First-principles data

| crystal | symmetry | case | method | remark | result | experiment |
|---|---|---|---|---|---|---|
| beta-GeBr$_4$ | - | at 1 GPa | r²SCAN+D3(BJ) | - | volume 31.1 Å³ per atom | GeBr4 (P21/c) at ambient pressure: volume 34.68 Å³/atom (93 K, diffraction) |
| WMoN$_2$ | No. 25 | - | DFT-LDA | - | transverse speed of sound in a polycrystal 3.720 km/s; elastic Debye temperature 578.0 K | - |
| BiRuFe$_2$O$_6$ | No. 146 | - | GGA-PBEsol | doubtful | density of states within about 0.2 eV of the Fermi level 0.537 states/eV per atom; spin polarisation near the Fermi level -81.06 %; largest spin moment on one atom 3.552 μB | - |
| PtMnO$_4$ | No. 65 | - | r2SCAN meta-GGA | doubtful: it includes the strain energy of another functional's geometry | energy of formation -1.29 eV per atom | - |